TaMoO4, sheet, +0.75% biaxial strain in its plane by LDA+U -> density of states within about 0.2 eV of the Fermi level 0.283 states/eV per atom
In2AlP3 (space group P-3m1), P-3m1 order with 17% unlike pairs by PET-OMAD-S (machine-learned potential) -> formation energy -0.12 eV per atom
Nb by TPSS -> density of states within about 0.2 eV of the Fermi level 1.499 states/eV per atom, mean Fermi velocity 5.655 10⁵ m/s
TiWO4 (space group Cmmm), strained +1.2% in shear between [100] and [001] by GGA-PBE -> mean distance to the nearest neighbour 1.988 Å, shortest distance from O to its first shell of neighbours 1.968 Å, longest distance from O to its first shell of neighbours 2.030 Å
Mo2WNbSe8 (space group P3m1), -3% biaxial strain parallel to (0001) by PBE+D3(BJ) -> lattice constant a 3.214 Å, lattice constant c 25.68 Å, density 7.954 g/cm³, mean distance to the nearest neighbour 2.529 Å, shortest distance from W to its first shell of neighbours 2.525 Å, longest distance from W to its first shell of neighbours 2.525 Å
ordered Mg0.25Cd0.5Zn0.25S (space group P3m1), P3m1 ordering, 30% unlike pairs by WC (remark: doubtful: it includes the strain energy of another functional's geometry) -> energy relative to the P3m1 order with 40% unlike pairs 0.266 meV/atom
stumpflite (PtSb), +2% biaxial strain parallel to (11-20) by PET-OMAD-S (machine-learned potential) -> volume 20.9 Å³ per atom [experiment: unstrained PtSb (P63/mmc): volume = 20.10 Å³/atom (diffraction)]
MoSiC2 (space group P3m1) by GGA-PBE -> volume 11.7 Å³ per atom
FeMnAs (space group P-62m) by AM05 (remark: doubtful) -> density of states within about 0.2 eV of the Fermi level 0.520 states/eV per atom, spin polarisation near the Fermi level -42.55 %
Ru2CoNi (space group P4/mmm), on the lattice of Fe2CoNi by GGA-PBE -> mean distance to the nearest neighbour 2.467 Å, mean distance from the Ru site to its 14 nearest neighbours 2.636 Å
MoTiS4 (space group Cm) by PBE+D3(BJ) -> theoretical band gap 0.00 eV
hexagonal LiO, +0.75% biaxial strain parallel to (0001) by DFT-LDA -> mean electron effective mass 0.93 electron masses
AgCuPtSn (space group F-43m) by PET-OMat-S (machine-learned potential) -> shear modulus (Hill average) 14.01 GPa, Young's modulus (Hill average) 40.47 GPa, elastic constant C11 121.4 GPa, elastic constant C12 121.0 GPa, elastic constant C44 45.78 GPa, Poisson's ratio (Hill average) 0.444
GaLuO3 (space group P63/mmc), +0.5% biaxial strain parallel to (0001) by TPSS (remark: doubtful) -> volume 12.0 Å³ per atom
SnZrSe4 (space group Cmmm) by WC -> density of states within about 0.2 eV of the Fermi level 0.201 states/eV per atom
CoZr4Si (space group P4/mcc) by GGA-PBE -> net magnetic moment 0.00 μB per atom
Rh5B4 (space group P63/mmc), -0.5% strain applied along the [11-20] axis by r2SCAN meta-GGA -> energy relative to the unstrained cell 0.173 meV/atom, uniaxial stress, positive in tension -1.008 GPa
TiSe2 (space group Fm-3m), at 2 GPa by DFT-LDA -> density of states within about 0.2 eV of the Fermi level 1.106 states/eV per atom, mean Fermi velocity 2.435 10⁵ m/s, spin polarisation near the Fermi level 62.22 %, largest spin moment on one atom 0.285 μB
HfZr2TiN4 (space group Fmmm) by PET-MAD-S 1.6 (machine-learned potential) -> volume 11.5 Å³ per atom
ordered In0.5Al0.5BN2 (space group Pm) by GLLB-SC -> theoretical band gap 2.09 eV
ordered IrNiGe0.5Si1.5 (space group Pm) by PET-OMat-S (machine-learned potential) (remark: without LO-TO splitting) -> highest zone-center phonon frequency 407 cm⁻¹
W3HfC2 (space group P63/mmc), -1% biaxial strain parallel to (0001) by WC -> density of states within about 0.4 eV of the Fermi level 0.698 states/eV per atom, energy relative to the unstrained cell 3.615 meV/atom, mean in-plane stress, positive in tension -4.446 GPa
SiC (space group Pmm2), +3% biaxial strain parallel to (100) by SevenNet-0 (machine-learned potential) (remark: doubtful: it relaxed to a cell whose proportions differ from the given one's by over 8%) -> energy relative to the unstrained cell 16.83 meV/atom, mean in-plane stress, positive in tension 8.280 GPa
sphalerite-type CdSe by r2SCAN meta-GGA -> lattice constant a 6.126 Å, density 5.530 g/cm³, mean distance to the nearest neighbour 2.653 Å [experiment: a = 6.05 Å (sphalerite, 298 K), density = 5.655 g/cm³ (zincblende, 300 K)]